DFT results

compound; symmetry; system; functional; remark; result; measured
hexagonal K₂Be₂PAs; P-6m2; -; N12; without LO-TO splitting; highest optical phonon frequency at Γ 605 cm-1; -
RbLiZnF6; P312; -; r2SCAN+SOC; -; volume 15.4 Å³/atom; -
hexagonal HfS (hafnium monosulfide); P6₃mc; -; PBEsol; -; heat of formation -1.09 eV per atom; -
hexagonal MgGeN₂ (magnesium germanium nitride); P6₃/mmc; cell parameters taken from FeGeN₂; SCAN; -; near-Fermi-level density of states (DOS, window half-width ≈ 0.2 eV) 0.602 states/eV per atom; -
hexagonal YNiAl; P-62m; -; HSE06; -; near-Fermi-level density of states (DOS, window half-width ≈ 0.2 eV) 0.614 states/eV per atom; -
KAgF6; R-3m; at 1.5 GPa; PBEsol; doubtful: two programs disagree under PBEsol; minimum optical phonon frequency ω_min at the Γ point (imaginary modes negative) -67.01 cm-1; -
monoclinic Sr₂SnO₂SeS; Cm; -; LDA; -; calculated band gap 1.85 eV; -
rhombohedral CaLaSbTe; R3m; -; r2SCAN; -; volume 34.4 Å³/atom; -
tetragonal Na₂Mg₂SbP; P4mm; periodic 1/1 multilayer; PBEsol; -; "polycrystalline transverse sound velocity 2.620 km/s; Debye temperature ΘD from the average sound velocity 300.4 K"; -
orthorhombic WS₃ (tungsten trisulfide); Imma; -; r2SCAN; -; heat of formation -0.32 eV per atom; -
AgCd2GaS4; I-42m; -; PBEsol; -; volume 22.8 Å³/atom; AgCd2GaS4 (Pmn21): volume 23.30 Å³/atom (293 K, diffraction)
orthorhombic AcAg₂BS₄; I222; under uniaxial strain of -1.2% in the [100] direction; r2SCAN; -; "unit-cell parameter a 6.505 Å; b 6.616 Å; unit-cell edge length c 7.471 Å; D_calc 6.010 g/cm^3; mean nearest-neighbor separation 2.233 Å; distance from silver to the closest atom in its first coordination shell 2.536 Å"; -
trigonal Ba₃P₆N₈O₆; P-3; -; SevenNet-0 (machine-learned potential); -; volume 13.5 Å³/atom; volume 13.03 Å³/atom (297 K, diffraction)
Ti2Pt2GeSi; R3m; -1.5% uniaxial strain along [0001]; r2SCAN; -; calculated min. direct gap 1.424 eV; -
MoRuNi2; I-4m2; -; r2SCAN; -; heat of formation -0.01 eV per atom; -
tetragonal CoNiTe₂O₂; P4mm; biaxially strained by +1.2% in the (001) plane; PBEsol+SOC; -; total magnetic moment per atom 0.12 Bohr magnetons per atom; -